Calculated properties

| formula | symmetry | case | lab value | method | result |
|---|---|---|---|---|---|
| orthorhombic hafnium zirconium oxide HfZr₃O₈ | Pmm2 | +2% (010) biaxial strain | - | PET-OMat-S (machine-learned potential) | min. optical phonon freq. at Γ (imag. as negative) -63.11 cm⁻¹ |
| cubic intermetallic YZn | Pm3̄m | fixed LaZn cell | unstrained YZn (Pm-3m): C11 = 99.7 GPa (single crystal, single-crystal measurement), C12 = 46.5 GPa (single crystal, single-crystal measurement), C44 = 47.3 GPa (single crystal, single-crystal measurement) | PBEsol | N(E) within ~0.2 eV of E_F 1.139 states/eV per atom; shear modulus (VRH average) 27.16 GPa; E_Hill 65.23 GPa; C11 65.41 GPa; C12 21.83 GPa; C44 31.46 GPa |
| chalcopyrite ZnGeP₂ | I4̄2d | +0.5% [001] uniaxial strain | unstrained ZnGeP2 (chalcopyrite, I-42d): smallest direct gap = 2.37 eV (300 K, A transition, pseudodirect material) | HSE06@PBE | calculated minimum direct band gap 2.090 eV |
| hexagonal indium gallium sulfide InGaS₂ | P6̄m2 | uniaxially strained by +3% along [0001], zero transverse strain | - | PBE+D3 | strain energy E_s 2.514 meV per atom; uniaxial stress σ (positive in tension) 0.953 GPa |